DFT results

Q: What does vdW-DF2 give for Na substituting for Al in chalcopyrite AgAlS2 (space group I-42d) (25% Na)?
A: The calculated widest gap near the Fermi level is 1.555 eV and the calculated gap between filled and empty levels is 0.000 eV.
As measured, undoped AgAlS2 (I-42d) has a band gap of 3.19 eV (single crystal, 300 K, thermoreflectance).

Q: What does WC give for a tantalum-for-gallium substitution (TaGa) (site 2 of 2) in monoclinic Ga$_2$S$_3$ (space group Cc) (on 1 of 12 sublattice sites) (remark: doubtful: it includes the strain energy of another functional's geometry)?
A: The substitution energy is 1.6 eV.

Task: estimate the PET-MAD-S 1.6 (machine-learned potential) result for MgCdHg4S6 (space group Cm).
Answer: volume 25 Å³/atom

Task: estimate the r²SCAN result for a neutral iridium vacancy defect (VIr) in Ir1 Mg1 Pt1 Sc1 (space group P4mm) (supercell size: 32 atoms).
Answer: density of states within about 0.4 eV of the Fermi level 0.285 states/eV per atom

Q: What does r²SCAN give for a (010)-oriented N3 W1 Y1 surface (space group Ama2) (d$_{slab}$ = 7.2 Å)?
A: The surface energy is 1.1 J/m2.

Q: What does AM05 give for ZrTiV4Ge4 (space group P4/m) (remark: doubtful: it includes the strain energy of another functional's geometry)?
A: The energy of mixing from TiV2Ge2 and ZrV2Ge2 in the P4/mbm structure is 6.911 meV/atom.

Task: estimate the r²SCAN result for a neutral nitrogen vacancy defect (VN) (3-fold site) in H1 N2 P1 (space group P2$_1$2$_1$2$_1$) (supercell size: 32 atoms).
Answer: net spin moment of the cell 1 μB and largest spin moment on one atom 0.151 μB

Q: What does r²SCAN give for Nb substituting for Ta in TaNi3 (space group P63/mmc) (1 in 6)?
A: The lattice constant a is 5.090 Å, the lattice constant c is 4.274 Å, the mean distance from the doped site to its 12 nearest neighbours is 2.582 Å and the change in volume per atom is 0.072 %.

Q: What does HSE12s give for a (10$\bar{1}$0)-oriented Al3 As2 Sb1 surface (space group P6$_3$mc) (d$_{slab}$ = 3.6 Å)?
A: The calculated band gap is 2.5 eV.

Task: estimate the mBEEF result for a (010)-oriented Sc6 Sn1 Zn5 surface (space group Cmmm) (d$_{slab}$ = 21.3 Å).
Answer: work function 3.8 eV

Task: estimate the rMS-RPBEl result for the (101) surface of Y3ScAg2 (space group P4/mmm) (13.6 Å film).
Answer: density of states within about 0.2 eV of the Fermi level 1.127 states/eV per atom

Task: estimate the HSEsol result for a sheet of YHBrI (space group R3m) (3 layers).
Answer: calculated band gap 3.9 eV